Computed values

formula; space group; system; experiment; theory; remark; result
MoPt2-type Ni₂Cr; Immm; -; -; LAK; doubtful: it includes the strain energy of another functional's geometry; enthalpy of formation 0.35 eV per atom
germanium disulphide; I4̄2d; +3% biaxial strain in the (001) plane; -; DFT-HSE06; without LO-TO splitting; highest-frequency Γ mode without LO–TO splitting 410 cm⁻¹
Mg3CdO4; Cmmm; -; -; DFT-PBEsol; -; incompressibility 153 GPa
ordered In₀.₆Ga₀.₂Al₀.₂As; R3m; -; -; DFT (LDA); -; enthalpy of formation -0.25 eV per atom
SbAsSSe₂; C2/m; -; -; SCAN0; doubtful: it includes the strain energy of another functional's geometry; formation energy referenced to the R3̄m phases of Sb₂SSe₂ and As₂SSe₂ 16.21 meV per atom
ordered Ti₀.₅Hf₀.₅Ga₀.₅Al₀.₅; Pmmm; -; -; DFT-r2SCAN; -; lowest ω_opt(Γ) (< 0 if imaginary) 139.1 cm⁻¹
intermetallic Nb₅Ru; P4/mmm; -; -; DFT-HSE06; -; lowest ω_opt(Γ) (< 0 if imaginary) 84.38 cm⁻¹
gallium monoselenide; Cm; -; GaSe (P-6m2): band gap = 2.0 eV (300 K); DFT (LDA); -; theoretical bandgap energy 0.73 eV
hafnium selenide HfSe; P6₃/mmc; -; -; DFT-r2SCAN; -; lowest ω_opt(Γ) (< 0 if imaginary) 112.7 cm⁻¹
ordered Cd₀.₅Hg₀.₅S; I4̄2d; -; -; MACE-MPA-0+D3(BJ) (machine-learned potential); -; enthalpy of formation -0.44 eV per atom
intermetallic MgTiRhGa; F4̄3m; -; -; DFT-PBEsol; -; "lowest ω_opt(Γ) (< 0 if imaginary) 168.1 cm⁻¹; average high-frequency dielectric constant 23.51; zero-frequency electronic refractive index (directional average) 4.848; optical birefringence (extraordinary minus ordinary) 0.000"
ordered Sr₀.₇₅Ca₁.₂₅As; C2; -; -; DFT-r2SCAN; -; "ρ 3.587 g/cm3; average nearest-neighbour interatomic distance 3.035 Å; a 6.606 Å; b lattice parameter 16.19 Å; c 6.606 Å; ∠(a, c) of the conventional cell 90.30 °"
MnSnF6; R-3; -; density = 3.98 g/cm³ (LiSbF6 type, pycnometry), a = 5.41, c = 14.136 Å (diffraction); DFT-r2SCAN; not the ground state; "ρ 4.131 g/cm3; average nearest-neighbour interatomic distance 1.992 Å; c 14.29 Å; average of the 6 shortest interatomic distances from the Sn site 1.976 Å"
barium gold nitride Ba₂AuN; R3m; -; -; DFT-PBEsol; -; incompressibility 42 GPa
ordered Cd₀.₅Hg₀.₅Te₀.₅Se₀.₅; Cm; -; -; PET-MAD-S 1.6 (machine-learned potential); without LO-TO splitting; highest-frequency Γ mode without LO–TO splitting 172 cm⁻¹
Ag2ZnIn; Cmmm; -; -; PBEsol+SOC; -; "mean density of states in a window of roughly ±0.2 eV centred on E_F 0.273 states/eV per atom; average Fermi velocity 10.62 10⁵ m/s"